{"compound": "PbPtN", "space_group": "P4₂/mmc", "method": "DFT (PBEsol)", "atomic volume [Å3/atom]": 19}
{"compound": "ZrMo₂O₈", "space_group": "P3̄m1", "system": "+1% uniaxial deformation along [11̄00]", "method": "rev-vdW-DF2", "atomic volume [Å3/atom]": 16, "expt.": "unstrained ZrMo2O8 (C2/c): volume 13.00 Å³/atom (diffraction)"}
{"compound": "VGaF₃", "space_group": "Pm3̄m", "method": "r²SCAN+rVV10", "atomic volume [Å3/atom]": 14}
{"compound": "PbGe₁₀C₃", "space_group": "Imm2", "method": "DFT (PBEsol)", "atomic volume [Å3/atom]": 19}
{"compound": "calcite-type GaBO₃", "method": "DFT (LDA)", "atomic volume [Å3/atom]": 8, "expt.": "volume 8.53 Å³/atom (100 K, diffraction)"}
{"compound": "CdS", "space_group": "P3m1", "method": "MACE-MPA-0 (machine-learned potential)", "atomic volume [Å3/atom]": 26, "expt.": "CdS (F-43m): volume 24.81 Å³/atom (diffraction)"}
{"compound": "C₆H₂₂Br₄N₂Sn", "space_group": "P1̄", "method": "r²SCAN+D3(BJ)", "atomic volume [Å3/atom]": 11}
{"compound": "Cd₃Zn₅S₄Se₄", "space_group": "P3m1", "method": "DFT (r2SCAN)", "atomic volume [Å3/atom]": 23}
{"compound": "NaAg2AlF6", "space_group": "Fm-3m", "system": "at 3 GPa", "method": "DFT (r2SCAN)", "atomic volume [Å3/atom]": 12}
{"compound": "YGe₂", "space_group": "I4₁/amd", "system": "+1% (001) biaxial strain", "method": "PET-OMat-S (machine-learned potential)", "atomic volume [Å3/atom]": 22}
{"compound": "B1 TlCl", "system": "-2% (110) biaxial strain", "method": "PET-OMat-S (machine-learned potential)", "atomic volume [Å3/atom]": 34, "expt.": "unstrained TlCl (Pm-3m): volume 29.68 Å³/atom (diffraction)"}
{"compound": "Ag₅Tl₃", "space_group": "C2/m", "method": "PET-OMat-S (machine-learned potential)", "remark": "doubtful: it relaxed to a cell whose proportions differ from the given one's by over 8%", "atomic volume [Å3/atom]": 22}
{"compound": "KYHfTiO₆", "space_group": "F4̄3m", "system": "P = 2 GPa", "method": "DFT (PBEsol)", "atomic volume [Å3/atom]": 12}
{"compound": "fcc Fe", "method": "DFT (r2SCAN)", "atomic volume [Å3/atom]": 12, "expt.": "volume 11.58 Å³/atom (diffraction)"}
{"compound": "MnCoLi₂", "space_group": "P4/mmm", "method": "DFT (PBEsol)", "remark": "doubtful", "atomic volume [Å3/atom]": 12}
{"compound": "LiVPO₅", "space_group": "Pnma", "method": "DFT (PBEsol)", "atomic volume [Å3/atom]": 10}
{"compound": "HfRu₄Zn₂Ge", "space_group": "P4/mmm", "method": "DFT (PBEsol)", "atomic volume [Å3/atom]": 14}
{"compound": "La₃CuTiSe₇", "space_group": "P6₃", "method": "DFT (r2SCAN)", "atomic volume [Å3/atom]": 26}
{"compound": "Sc₄Sb₃Se", "space_group": "Pmm2", "method": "mBEEF", "atomic volume [Å3/atom]": 25}
{"compound": "TaMoN", "space_group": "P4/nmm", "method": "DFT (r2SCAN)", "atomic volume [Å3/atom]": 12, "expt.": "volume 12.34 Å³/atom (diffraction)"}
{"compound": "Ti7Ru", "space_group": "I4/mmm", "method": "DFT (PBEsol)", "atomic volume [Å3/atom]": 16}
{"compound": "HfSTe", "space_group": "Aem2", "method": "rev-vdW-DF2", "atomic volume [Å3/atom]": 27}
{"compound": "Au₄InSb₃", "space_group": "Cmmm", "system": "+0.75% (010) biaxial strain", "method": "MACE-MPA-0 (machine-learned potential)", "atomic volume [Å3/atom]": 24}
{"compound": "TaTiW2", "space_group": "Pm-3m", "method": "DFT (r2SCAN)", "atomic volume [Å3/atom]": 16}
{"compound": "Sc₃S₄", "space_group": "Cmmm", "method": "r²SCAN-L", "atomic volume [Å3/atom]": 20}
{"compound": "KAlSe₂O₈", "space_group": "P3̄m1", "system": "P = 8 GPa", "method": "DFT (r2SCAN)", "atomic volume [Å3/atom]": 13}
{"compound": "Si", "space_group": "P4₃2₁2", "method": "hybrid DFT (HSE06)", "atomic volume [Å3/atom]": 18, "expt.": "Si (Fd-3m): volume 20.02 Å³/atom (298 K, diffraction)"}
{"compound": "Ta2Mo3", "space_group": "C2/m", "method": "DFT (PBEsol)", "atomic volume [Å3/atom]": 16}
{"compound": "LiSc2NbO6", "space_group": "P21/c", "method": "r²SCAN+D3(BJ)", "atomic volume [Å3/atom]": 11}
{"compound": "Ta₃W", "space_group": "Immm", "method": "DFT (LDA)", "atomic volume [Å3/atom]": 17}
{"compound": "Ba₂CaSe₃", "space_group": "P3̄m1", "method": "SevenNet-0+D3(BJ) (machine-learned potential)", "atomic volume [Å3/atom]": 32}
{"compound": "PbAg₂C₂O₆", "space_group": "P3̄", "method": "r²SCAN+rVV10", "atomic volume [Å3/atom]": 14}